Computed values

compound  space group  case  method  remark  result  experiment
SnSrP2O8  P-3  -  DFT (r2SCAN)  -  formation energy -2.60 eV/atom  -
BaSrNb2O6 (barium strontium niobium oxide)  Fm-3m  -  TM  -  formation energy -2.98 eV/atom  -
Rb2LiMoF6 (rubidium lithium molybdenum fluoride)  Fm-3m  -  DFT (r2SCAN)  -  lowest optical phonon frequency at Γ (imaginary shown as negative) 99.18 cm⁻¹  -
Ca2Sb2O7 (calcium pyroantimonate)  C2/m  -  DFT (r2SCAN)  -  formation energy -2.18 eV/atom  -
Cu4ZrS4 (copper zirconium sulfide)  I-42m  -  DFT (r2SCAN)  -  formation energy -0.72 eV/atom  -
YNi2Ga2C (yttrium nickel gallium carbide)  P4/mmm  -  hybrid DFT (HSE06)  -  bulk modulus 147 GPa  -
Mg2SnTe3 (magnesium tin telluride)  P-3m1  -  rev-vdW-DF2  -  volume per atom 29.5 A^3/atom  -
Mg2HfTiO6 (magnesium hafnium titanium oxide)  R3  ε_[0001] = +1.5%, uniaxial  HISS  -  theoretical VBM–CBM gap 6.16 eV  -
BaPt4In  F-43m  -  optB86b-vdW  -  theoretical VBM–CBM gap 0.00 eV  -
BiMg4SbN6  Cm  -  r2SCAN+D3(BJ)  -  average ε∞ 5.718; orientationally averaged refractive index in the long-wavelength limit 2.391  -
Sr6Te2S3Se  C2  -  DFT-PBEsol  -  ε(0) 13.1  -
InAuGeO4  I-4  -  DFT-PBEsol  without LO-TO splitting  highest-frequency Γ mode without LO–TO splitting 717 cm⁻¹  -
Bi4As2Se3  P-3m1  -  DFT (LDA)  -  lowest optical phonon frequency at Γ (imaginary shown as negative) 26.10 cm⁻¹  -
BaSrPt2O6 (barium strontium platinum oxide)  Amm2  fixed BaCaPt2O6 cell  DFT-PBEsol  without LO-TO splitting  highest-frequency Γ mode without LO–TO splitting 659 cm⁻¹  -
wolframite-type nickel molybdate  -  -1% equibiaxial strain in (010)  DFT-PBEsol  not the ground state; without LO-TO splitting  highest-frequency Γ mode without LO–TO splitting 795 cm⁻¹  unstrained NiMoO4 (P2/c): highest zone-centre phonon 852 cm⁻¹ (polycrystal, 295 K, Raman spectroscopy)
Al4PAs3  Pm  -  GFN1-xTB (tight binding)  -  volume per atom 21.5 A^3/atom  -
Y2ScInN4 (yttrium scandium indium nitride)  I4/mmm  -  AM05  -  harmonic mean of the directional hole effective masses 0.252 m0  -
Mo2W3N5  P-6m2  -  DFT (r2SCAN)  -  volume per atom 10.2 A^3/atom  -
HgCuAgGeSe4  I-4  -  hybrid DFT (HSE06)  -  theoretical VBM–CBM gap 0.40 eV  -
TaTiSi (tantalum titanium silicide)  Cmcm  -  AM05  -  near-Fermi-level density of states (DOS, window half-width ≈ 0.2 eV) 0.823 states/eV per atom  -
NaZnAsO4 (sodium zinc arsenate)  I-4  -  DFT (r2SCAN)  -  volume per atom 14.8 A^3/atom  -
MnC2N2S2  P-1  -  MS1  -  largest atomic spin magnetic moment 4.423 μB  MnC2N2S2 (C2/m): ordered moment 4.02 μB (for Mn, 1.5 K, neutron powder diffraction)
InGaN2  R3m  -  PBEsol+D3(BJ)  -  volume per atom 13.2 A^3/atom  -
BeCd2ZnTe4 (beryllium cadmium zinc telluride)  R3m  -  DFT-PBEsol  -  harmonic mean of the directional hole effective masses 0.220 m0; shear modulus (VRH average) 18.77 GPa; E_Hill 49.57 GPa; stiffness matrix element C11 70.61 GPa; stiffness matrix element C12 30.92 GPa  -